{"formula": "AgBP2S6", "case": "sheet, +1.5% biaxial strain in its plane", "xc": "PBE0@PBE", "calculated smallest valence-to-conduction band gap at the same k-point [eV]": 2.998}
{"formula": "elpasolite Cs2NaYF6", "sg": "Fm-3m, #225", "xc": "PBE", "calculated smallest valence-to-conduction band gap at the same k-point [eV]": 6.919}
{"formula": "trigonal ordered Sc0.5In0.5N", "sg": "P3m1, #156", "case": "-3% biaxial strain in the (0001) plane", "xc": "GW (G₀W₀@PBE)", "calculated smallest valence-to-conduction band gap at the same k-point [eV]": 2.181}
{"formula": "3R-AgInO2", "experiment": "smallest direct gap 3.0 eV (3-layer polytype, powder, diffuse reflectance)", "xc": "PBE+D3(BJ)", "calculated smallest valence-to-conduction band gap at the same k-point [eV]": 0.977}
{"formula": "tetragonal NaSr2LaTi4O12", "sg": "P-42m, #111", "xc": "HSE03", "calculated smallest valence-to-conduction band gap at the same k-point [eV]": 3.046}
{"formula": "HgCd3S2Se2", "sg": "P3m1", "case": "+2% biaxial strain in the (0001) plane", "xc": "PBEsol", "calculated smallest valence-to-conduction band gap at the same k-point [eV]": 0.209}
{"formula": "SrSc2HfO6", "sg": "Pmc21", "xc": "WC", "calculated smallest valence-to-conduction band gap at the same k-point [eV]": 3.974}
{"formula": "hexagonal AgAuIn2O4", "sg": "P-6m2, #187", "xc": "LAK", "calculated smallest valence-to-conduction band gap at the same k-point [eV]": 1.389}
{"formula": "tetragonal KLaSn2O6", "sg": "P4/mmm, #123", "case": "+0.8% biaxial strain in the (001) plane", "xc": "revPBE", "calculated smallest valence-to-conduction band gap at the same k-point [eV]": 2.044}
{"formula": "rhombohedral BaTiO3", "sg": "R3m", "case": "-3.6% uniaxial strain along [1-100], other dimensions held", "experiment": "unstrained BaTiO3 (P4mm): smallest direct gap 3.05 eV (298 K, optical absorption)", "xc": "optB88-vdW", "calculated smallest valence-to-conduction band gap at the same k-point [eV]": 2.731}
{"formula": "orthorhombic Ge2N2O", "sg": "Cmc21, #36", "xc": "PBEsol", "calculated smallest valence-to-conduction band gap at the same k-point [eV]": 2.706}
{"formula": "trigonal SrGeTeS6", "sg": "P312, #149", "xc": "PBE", "remark": "doubtful: the gap is so narrow that the bands may be crossed or inverted", "calculated smallest valence-to-conduction band gap at the same k-point [eV]": 0.277}
{"formula": "monoclinic ordered InGa0.5Al0.5O3", "sg": "Cm, #8", "xc": "HSE06@PBE", "calculated smallest valence-to-conduction band gap at the same k-point [eV]": 2.966}
{"formula": "rhombohedral YAlO3", "sg": "R-3c, #167", "xc": "LDA", "calculated smallest valence-to-conduction band gap at the same k-point [eV]": 5.060}
{"formula": "stishovite (SiO2)", "case": "-1.5% uniaxial strain along [100]", "experiment": "unstrained SiO2 (P42/mnm): optical gap 8.75 eV (single crystal, 290 K, optical absorption threshold)", "xc": "r2SCAN", "calculated smallest valence-to-conduction band gap at the same k-point [eV]": 6.151}
{"formula": "GeSn3O8", "sg": "P-4m2", "xc": "HSE06", "calculated smallest valence-to-conduction band gap at the same k-point [eV]": 3.022}